Within GGA-PBE, monoclinic TaNbO5 [C2/m] (+2% [010] uniaxial strain) is found to have a unit-cell parameter a of 13.71 Å, a b lattice parameter of 7.926 Å, a length of lattice vector c of 3.852 Å, a theoretical density of 5.853 g cm⁻³, a mean nearest-neighbour distance of 1.953 Å and a shortest Nb nearest-neighbour distance of 1.911 Å. monoclinic GeBiSbTe4 [C2/m] (+0.5% isotropic strain within the (010) plane) was studied in r²SCAN, where its unit-cell parameter a equals 26.86 Å, its b lattice parameter equals 4.287 Å, its length of lattice vector c equals 7.563 Å, its theoretical density equals 7.006 g cm⁻³, its mean nearest-neighbour distance equals 2.999 Å and its shortest Ge nearest-neighbour distance equals 2.954 Å. anti-CdCl2-type Cs2O was studied in r²SCAN, where its unit-cell parameter a equals 4.188 Å, its length of lattice vector c equals 20.28 Å, its theoretical density equals 4.559 g cm⁻³, its mean nearest-neighbour distance equals 2.850 Å and its shortest interatomic distance involving Cs equals 2.850 Å. As measured, it has a = 4.256, c = 18.99 Å (diffraction) and a density of 4.65 g/cm³ (hexagonal, 298 K). Within PBE+U, monoclinic MnV3F14 [C2/m] is found to have a unit-cell parameter a of 10.18 Å, a b lattice parameter of 10.98 Å, a length of lattice vector c of 6.849 Å and an angle β between the conventional lattice vectors a and c of 130.6 degrees. Within GGA-PBE, orthorhombic InAl2P3 [Cmc21] (-2.25% isotropic strain within the (001) plane) is found to have a unit-cell parameter a of 11.68 Å, a b lattice parameter of 6.749 Å, a length of lattice vector c of 6.617 Å, a theoretical density of 3.332 g cm⁻³, a mean nearest-neighbour distance of 2.378 Å and a shortest Al nearest-neighbour distance of 2.344 Å. monoclinic TiHf2NbC4 [C2/m] (+0.8% isotropic strain within the (100) plane) was studied in r²SCAN, where its unit-cell parameter a equals 10.58 Å, its b lattice parameter equals 3.226 Å, its length of lattice vector c equals 5.582 Å, its theoretical density equals 9.666 g cm⁻³, its mean nearest-neighbour distance equals 2.250 Å and its shortest Hf nearest-neighbour distance equals 2.282 Å. monoclinic LaZrFe4Si4 [C2/m] was studied in GGA-PBE, where its unit-cell parameter a equals 10.26 Å, its b lattice parameter equals 3.962 Å, its length of lattice vector c equals 7.942 Å, its theoretical density equals 6.297 g cm⁻³, its mean nearest-neighbour distance equals 2.397 Å and its angle β between the conventional lattice vectors a and c equals 112.4 degrees. rhombohedral KNbO3 (-2% [0001] uniaxial strain) was studied in GGA-PBE, where its unit-cell parameter a equals 5.756 Å, its length of lattice vector c equals 6.918 Å, its theoretical density equals 4.518 g cm⁻³, its mean nearest-neighbour distance equals 2.071 Å, its shortest Nb nearest-neighbour distance equals 1.898 Å and its distance from niobium to the furthest atom in its first coordination sphere equals 1.898 Å. When unstrained KNbO3 (perovskite type) is measured, the density is 4.62 g/cm³ (X-ray cell volume). rhombohedral LiNbO3 [R-3c] (16 GPa) was studied in GGA-PBEsol, where its unit-cell parameter a equals 5.046 Å, its length of lattice vector c equals 13.22 Å, its theoretical density equals 5.054 g cm⁻³ and its mean nearest-neighbour distance equals 1.870 Å. When LiNbO3 (R-3c) at ambient pressure is measured, a = 5.138, c = 13.499 Å (diffraction). When LiNbO3 (point group 3m, R3c) at ambient pressure is measured, the density is 4.7 g/cm³ (single crystal). orthorhombic WMoSTe3 [Pmc21] (+3% isotropic strain within the (001) plane) was studied in rev-vdW-DF2, where its unit-cell parameter a equals 3.540 Å, its b lattice parameter equals 6.121 Å, its length of lattice vector c equals 13.76 Å, its theoretical density equals 7.739 g cm⁻³, its mean nearest-neighbour distance equals 2.595 Å and its shortest Te nearest-neighbour distance equals 2.730 Å. monoclinic InGa3As2Sb2 [Pm] (-2% isotropic strain within the (001) plane) was studied in GGA-PBEsol, where its unit-cell parameter a equals 6.807 Å, its b lattice parameter equals 4.147 Å, its length of lattice vector c equals 7.422 Å, its theoretical density equals 5.684 g cm⁻³, its mean nearest-neighbour distance equals 2.504 Å and its shortest Sb nearest-neighbour distance equals 2.597 Å. Within GGA-PBEsol, orthorhombic Nb3V2N5 [Amm2] (+1% isotropic strain within the (100) plane) is found to have a unit-cell parameter a of 2.763 Å, a b lattice parameter of 14.41 Å, a length of lattice vector c of 4.989 Å, a theoretical density of 7.533 g cm⁻³, a mean nearest-neighbour distance of 2.142 Å and a shortest Nb nearest-neighbour distance of 2.184 Å. Within GGA-PBEsol, CuAu-I ordered GaInAs2 (-1% isotropic strain within the (001) plane) is found to have a unit-cell parameter a of 4.107 Å, a length of lattice vector c of 5.962 Å, a theoretical density of 5.522 g cm⁻³, a mean nearest-neighbour distance of 2.504 Å, a shortest As nearest-neighbour distance of 2.470 Å and a distance from arsenic to the furthest atom in its first coordination sphere of 2.608 Å. Within rev-vdW-DF2, trigonal TiPtS2Se2 [P-3m1] (+2% isotropic strain within the (0001) plane) is found to have a unit-cell parameter a of 3.656 Å, a length of lattice vector c of 10.73 Å, a theoretical density of 6.217 g cm⁻³, a mean nearest-neighbour distance of 2.500 Å, a shortest S nearest-neighbour distance of 2.489 Å and a distance from sulfur to the furthest atom in its first coordination sphere of 2.489 Å. A nanosheet of ZrSnSe2Te2 was studied in GGA-PBEsol, where its unit-cell parameter a equals 3.818 Å, its b lattice parameter equals 6.955 Å, its mean nearest-neighbour distance equals 2.739 Å, its thickness excluding van der Waals radii equals 3.426 Å, its shortest Sn nearest-neighbour distance equals 2.755 Å and its distance from tin to the furthest atom in its first coordination sphere equals 2.956 Å. Within PBE+U, CoMn2ReO6 [P-1] is found to have a unit-cell parameter a of 5.284 Å, a b lattice parameter of 5.408 Å and a length of lattice vector c of 7.692 Å.